First-principles data

- B1 NdS: AM05+SOC net moment 1.8 μB per atom
- GeZn2PSb (space group P4mm), 6 GPa: LDA (VWN) density of states within about 0.2 eV of the Fermi level 0.354 states/eV per atom
- K2SnSe3 (space group P-1): HSE06@PBE theoretical band gap 2.5 eV
- NiAs-type NiBi (space group P6_3/mmc), uniaxially strained by +2% along [0001]: DFT-r2SCAN volume 19 Å³ per atom
- MgSnSeTe (space group P-6m2): HSEsol theoretical band gap 0.0 eV
- D03 LaMg3: DFT-PBE volume 26 Å³ per atom [expt.: volume 26.29 Å³/atom (diffraction)]
- MnCoPt4Al2 (space group R-3m), 10 GPa: DFT-PBEsol change in volume -4.258 %
- B2NP (space group R3m), uniaxially strained by +2.4% along [0001]: GFN1-xTB (tight binding) (remark: without LO-TO splitting) top optical phonon 915 cm⁻¹
- Na2H2OSe (space group Pm), 12 GPa: DFT (LDA) (remark: doubtful) hole mass (harmonic mean over directions) 0.675 m_e
- Hg3S2Te (space group P3m1): vdW-DF theoretical band gap 0.0 eV
- HfSiC2 (space group R3m), at the lattice parameters of TiSiC2: DFT-PBE theoretical band gap 1.2 eV
- MnFe (space group P4/mmm): DFT-PBE (remark: doubtful) volume 11 Å³ per atom
- KCo2Zn9 (space group P6/mmm), 9 GPa: DFT (LDA) density of states within about 0.4 eV of the Fermi level 0.655 states/eV per atom
- Ag4AsH (space group R-3m): DFT-PBEsol energy of formation 0.3 eV per atom
- cubic diamond (C): PET-MAD-S 1.6 (machine-learned potential) Vickers hardness (empirical estimate) 73.64 GPa, longitudinal speed of sound in a polycrystal 17.31 km/s, transverse speed of sound in a polycrystal 11.72 km/s, elastic Debye temperature 2142 K [expt.: Knoop hardness 7000 kgf/mm² (diamond, 298 K), longitudinal speed of sound 18.2 km/s (cubic), transverse speed of sound 12.31 km/s (cubic, 298 K, quasi-isotropic), Debye temperature 1860 K (diamond, approximate value)]
- Ni: DFT-PBEsol density of states within about 0.2 eV of the Fermi level 1.650 states/eV per atom, mean Fermi velocity 2.855 10⁵ m/s, spin polarisation near the Fermi level -79.51 %, shear modulus (Hill average) 107.5 GPa, Young's modulus (Hill average) 278.6 GPa, elastic constant C11 315.4 GPa [expt.: shear modulus 80 GPa, Young's modulus 210 GPa (fcc), C11 250.8 GPa (10 MHz pulse-echo)]
- ordered Ge0.75Si0.25O2 (space group C2/m): HSE06@PBE theoretical band gap 4.3 eV
- MnP-type NiGe, (010)-plane biaxial strain: -3%, cell clamped out of plane: DFT-PBE (remark: doubtful) energy relative to the unstrained cell 24.14 meV/atom
- MoSiAs (space group P4/nmm), on the lattice of NbSiAs: MACE-MPA-0 (machine-learned potential) (remark: without LO-TO splitting) top optical phonon 295 cm⁻¹
- ScIn2BN4 (space group P3m1): r²SCAN+SOC theoretical band gap 0.9 eV
- Mg3Sb2 (space group P-3m1): DFT-PBE elastic constant C33 77.82 GPa, elastic constant C44 14.19 GPa, Poisson's ratio (Hill average) 0.327, longitudinal speed of sound in a polycrystal 4.049 km/s, transverse speed of sound in a polycrystal 2.054 km/s, elastic Debye temperature 228.6 K [expt.: longitudinal speed of sound 3.794 km/s (polycrystal, resonant ultrasound spectroscopy), transverse speed of sound 1.984 km/s (polycrystal, resonant ultrasound spectroscopy), Debye temperature 241 K (single crystal, calorimetric, T^3 term of low-temperature heat capacity)]
- AlB2-type YB2 (space group P6/mmm): optB88-vdW density of states within about 0.2 eV of the Fermi level 0.312 states/eV per atom, mean Fermi velocity 6.090 10⁵ m/s
- Ge2As2Te5 (space group P-3m1), 1 GPa: DFT-PBE theoretical smallest direct gap 0.273 eV
- Sr2ZrTiO6 (space group Pmm2), 6 GPa: DFT-r2SCAN volume 13 Å³ per atom
- GeHfO3 (space group I4/m): DFT-PBEsol energy of formation -2.5 eV per atom
- MgGeO2 (space group P4mm), 3 GPa: HSE06@PBE theoretical smallest direct gap 2.453 eV
- 2H-GaAs, (0001)-plane biaxial strain: +3%, cell clamped out of plane: PBEsol+D3 (remark: without LO-TO splitting) top optical phonon 258 cm⁻¹ [expt.: GaAs (P63mc): highest zone-centre phonon 267 cm⁻¹ (nanostructure, Raman scattering at room temperature)]
- Mg4CaO5 (space group Immm): DFT (LDA) (remark: without LO-TO splitting) top optical phonon 642 cm⁻¹
- ScGaAlN3 (space group Imm2), (001)-plane biaxial strain: +2%, cell clamped out of plane: DFT-PBE lowest optical phonon at the zone centre (negative if imaginary) -106.6 cm⁻¹, mean electronic relative permittivity 8.312, long-wavelength refractive index (mean over directions) 2.883
- beta-Ag2HgI4: PET-OMat-S+D3(BJ) (machine-learned potential) energy of formation -0.5 eV per atom
- sillimanite (Al2SiO5), uniaxially strained by -1% along [001]: DFT-PBEsol lattice constant a 7.724 Å, lattice constant b 5.797 Å, lattice constant c 7.443 Å, density 3.230 g/cm³, mean distance to the nearest neighbour 1.683 Å, shortest distance from Si to its first shell of neighbours 1.587 Å [expt.: Al2SiO5 (Pnma): a = 7.673, b = 5.768, c = 7.484 Å (single crystal, single-crystal X-ray diffraction, on the paper's own axes); unstrained Al2SiO5 (sillimanite, Pnma): density 3.23 g/cm³ (mineral specific gravity)]
- zinc-blende Si0.5Ge0.5: DFT-PBEsol theoretical smallest direct gap 1.547 eV